scandium indium nitride Sc3InN4 (P21/m, No. 11), [100] axis strained uniaxially by -0.75% | DFT (r2SCAN) | calculated band gap 1.18 eV
smithsonite (ZnCO3) (R-3c), at 10 GPa | HSE06@PBE | calculated minimum direct energy gap 7.014 eV
thorium ruthenium germanide ThRu2Ge2 (I4/mmm, No. 139), [110] axis strained uniaxially by -0.8% | DFT (PBEsol) | volume per atom 17.8 Å^3/atom
Mg4SeTe3 (P-4m2, No. 115) | HSE06@PBE | calculated band gap 2.99 eV
MgSiO3 (C2/m, No. 12), -3% biaxial strain parallel to (100) | MACE-MPA-0 (machine-learned potential) | lowest Γ-point phonon frequency excluding acoustic modes (imaginary reported as negative) 110.6 cm⁻¹
tungsten molybdenum oxide WMoO6 (P4mm, No. 99) | DFT (r2SCAN) (remark: doubtful: it includes the strain energy of another functional's geometry) | enthalpy of formation -2.19 eV per atom
indium gallium sulfide InGaS2, isolated sheet, uniaxial strain of +3% in the sheet plane, transverse to the shortest primitive vector | DFT (PBE) (remark: doubtful) | electron affinity χ 4.33 eV
cubic perovskite CsCaCl3 (Pm-3m, No. 221), (110)-plane biaxial strain: +3%, cell clamped out of plane | PET-MAD-S 1.6+D3(BJ) (machine-learned potential) (remark: without LO-TO splitting) | ω_max(Γ) 256 cm⁻¹
HfZr2CN2 (P3m1, No. 156), [0001] axis strained uniaxially by +2.4% | rSCAN | calculated band gap 0.00 eV
Al3AsSb2 (P3m1), +3% biaxial strain in the (11-20) plane, other dimensions held | DFT-LDA | E_strained − E_unstrained 20.72 meV atom⁻¹ | average in-plane stress (tensile positive) 3.939 GPa
AuCu3 (R-3m) | PET-OMat-S (machine-learned potential) | enthalpy of formation 0.05 eV per atom; vs observed: AuCu3 (Pm-3m): formation enthalpy = -29 kJ/mol, or -0.074 eV/atom (320 K)
Bi2S3, sheet | WC | electron affinity χ 5.39 eV